TiMoS4 (P-6m2) | rSCAN (remark: doubtful) | density of states within about 0.2 eV of the Fermi energy 0.139 states/eV per atom
ordered Ga0.5Al1.5O3 (R-3), biaxially strained by -2% in the (0001) plane | PBE | calculated smallest valence-to-conduction band gap at the same k-point 4.920 eV; vs experiment: Ga0.5Al1.5O3 (alloy, R-3c): band gap 7.88 eV (film, XPS energy-loss onset)